Calculated properties

YAlO<sub>3</sub> (R32)
functional: WC
remark: doubtful: it includes the strain energy of another functional's geometry
E<sub>form</sub>: -3.19 eV atom⁻¹
experiment: YAlO3 (perovskite, Pnma): formation enthalpy = -1813.4 kJ/mol (298 K)

Li4In2GaBi (R-3m)
functional: rSCAN
remark: doubtful
density of states within about 0.2 eV of the Fermi energy: 0.292 states/eV per atom

BiSbTe3 (P2/m), +3% uniaxial strain along [010]
functional: PBE+D3(BJ)
volume per atom: 33.2 Å³ per atom

Ta<sub>2</sub>Mo<sub>2</sub>Ge<sub>3</sub>Si<sub>5</sub> (Amm2)
functional: optB88-vdW
E<sub>form</sub>: -0.11 eV atom⁻¹

ZrSe<sub>3</sub>, 2D slab
functional: GGA-PBEsol
a-axis lattice constant: 3.722 Å
length of lattice vector b: 5.350 Å
mean nearest-neighbour distance: 2.550 Å
distance between the outermost atomic planes: 6.156 Å
d<sub>min</sub>(Zr–first shell): 2.725 Å
longest Zr bond length in the first coordination shell: 2.842 Å

Zn<sub>5</sub>MnSe<sub>2</sub>Te<sub>4</sub> (Cm)
functional: GGA-PBE
⟨d<sub>NN</sub>⟩ (Zn site, 4-fold coordination): 2.623 Å

zinc-blende ZrC (F-43m)
functional: r2SCAN+rVV10
bulk modulus B: 154 GPa
experiment: ZrC (NaCl type (B1), Fm-3m): bulk modulus = 214.2 GPa (298 K, sample density 6.118 g/cm3)

Be<sub>2</sub>MgZn<sub>2</sub>O<sub>5</sub> (Cm)
functional: GGA-PBEsol
electron effective mass m*: 0.35 mₑ

W2Re2S7Se (P3m1)
functional: PBE+D3(BJ)
volume per atom: 17.4 Å³ per atom

IrCoNiSi<sub>6</sub> (I4mm)
functional: SevenNet-l3i5 (machine-learned potential)
volume per atom: 13.8 Å³ per atom

CdAlInTe4 (I-4)
functional: GGA-PBE
theoretical direct band gap: 1.254 eV

BN (P63/mmc), started as NiAs type
functional: GFN1-xTB (tight binding)
volume per atom: 5.6 Å³ per atom
experiment: BN (F-43m): volume = 5.91 Å³/atom (diffraction)

AgNi (P4/mmm), +2.4% uniaxial strain along [001], other dimensions held
functional: LDA (VWN)
density of states within about 0.2 eV of the Fermi energy: 1.518 states/eV per atom
average Fermi velocity: 2.469 10⁵ m/s
degree of spin polarisation around E<sub>F</sub>: -52.53 %
maximum local spin moment: 0.280 Bohr magnetons

In<sub>4</sub>GaSb<sub>3</sub>As<sub>2</sub> (Imm2)
functional: PET-MAD-S 1.6 (machine-learned potential)
volume per atom: 30.9 Å³ per atom

In2TeSe (P4/mmm)
functional: r²SCAN
volume per atom: 26.2 Å³ per atom

Al<sub>2</sub>NP (P3m1), ε<sub>biax</sub> = -2% in the (0001) plane
functional: DFT-LDA
volume per atom: 14.3 Å³ per atom

Ti<sub>2</sub>Ni (Fd-3m), [001] axis strained uniaxially by -1.2%
functional: PET-MAD-S 1.6 (machine-learned potential)
volume per atom: 14.8 Å³ per atom
experiment: unstrained Ti2Ni (Fd-3m): volume = 14.94 Å³/atom (diffraction)

W<sub>2</sub>MoS<sub>4</sub>Se<sub>2</sub>, 2D slab, both in-plane lattice constants changed by +4%
functional: HSE06@PBE
theoretical band gap: 1.54 eV

normal spinel Mg<sub>2</sub>SnO<sub>4</sub>
functional: GGA-PBEsol
total (electronic + ionic) dielectric constant: 9.7
experiment: Mg2SnO4 (alloy, Fd-3m): static permittivity = 7.6 (microwave cavity)

PdAuSn<sub>8</sub> (C222), ε<sub>biax</sub> = -1.5% in the (001) plane
functional: rev-vdW-DF2
density of states within about 0.2 eV of the Fermi energy: 0.391 states/eV per atom

rock-salt SiC (Fm-3m), +1.2% uniaxial strain along [111]
functional: GGA-PBE
a-axis lattice constant: 4.072 Å
mass per unit volume: 3.943 g/cm^3
mean nearest-neighbour distance: 2.036 Å
d<sub>min</sub>(Si–first shell): 2.036 Å
longest Si bond length in the first coordination shell: 2.036 Å
average Poisson strain: -0.032 %
experiment: unstrained SiC (4H, P63mc): density = 3.2 g/cm³

HfZrNb<sub>2</sub>S<sub>8</sub> (C2/m)
functional: PET-OMAD-S (machine-learned potential)
E<sub>form</sub>: -1.30 eV atom⁻¹

cubic CsCdCl<sub>3</sub> (Pm-3m)
functional: PET-OMAD-S (machine-learned potential)
volume per atom: 28.2 Å³ per atom
experiment: volume = 28.12 Å³/atom (diffraction)

tetragonal BaO<sub>2</sub> (I4/mmm), [110] axis strained uniaxially by +3%
functional: GGA-PBEsol
volume per atom: 16.7 Å³ per atom
experiment: unstrained BaO2 (I4/mmm): volume = 16.52 Å³/atom (diffraction)

layered perovskite Sr<sub>2</sub>RuO<sub>4</sub>
functional: GGA-PBE
volume per atom: 13.9 Å³ per atom
experiment: volume = 13.75 Å³/atom (diffraction)

K<sub>3</sub>W<sub>4</sub>O<sub>12</sub> (Im-3m), [001] axis strained uniaxially by -1%
functional: r²SCAN
density of states within about 0.4 eV of the Fermi energy: 0.173 states/eV per atom

Pb<sub>4</sub>SnSe<sub>5</sub> (R-3m)
functional: PET-OMat-S (machine-learned potential)
volume per atom: 29.6 Å³ per atom

ScAlTa<sub>2</sub>O<sub>8</sub> (Imm2)
functional: DFT-LDA
theoretical band gap: 2.58 eV

cubic perovskite SrTiO<sub>3</sub>, [001] axis strained uniaxially by -2%
functional: GW (G₀W₀@LDA)
theoretical band gap: 3.37 eV
experiment: unstrained SrTiO3 (perovskite, Pm-3m): band gap = 3.3 eV

Cs<sub>6</sub>OCl<sub>4</sub> (R-3c), [11-20] axis strained uniaxially by +0.8%
functional: GGA-PBEsol
theoretical band gap: 2.25 eV

Li<sub>2</sub>TaNbO<sub>6</sub> (R3), under 7.5 GPa pressure
functional: HSE06@PBE
theoretical band gap: 5.90 eV

ordered GaP<sub>0.6</sub>As<sub>0.4</sub> (R3m), [0001] axis strained uniaxially by +0.5%
functional: GFN1-xTB (tight binding)
volume per atom: 23.1 Å³ per atom